Calculated properties

* AlCu₂Ti (space group F-43m, No. 216): SevenNet-0 (machine-learned potential) volume 14 Å³ per atom [experimental value: AlCu2Ti (Fm-3m): volume 13.66 Å³/atom (diffraction)]
* sinoite (disilicon dinitride oxide): r²SCAN volume 12 Å³ per atom [experimental value: volume 11.70 Å³/atom (diffraction)]
* PtRb₂Te₂ (space group Immm, No. 71): SevenNet-l3i5 (machine-learned potential) volume 36 Å³ per atom
* Pb₅SnTe₆ (space group C2/m, No. 12): GGA-PBEsol volume 33 Å³ per atom
* OPb₂SSr₆ (space group Fm-3m, No. 225): rSCAN volume 32 Å³ per atom
* ZrSn3Se8 (space group R-3m): HSE06+D3(BJ) volume 25 Å³ per atom
* ordered Ta₀.₅Nb₀.₅OBr₂I (space group Cm, No. 8): HSE06+D3(BJ) volume 27 Å³ per atom
* Ga₅PdSc (space group P4/mmm, No. 123): MS2 volume 17 Å³ per atom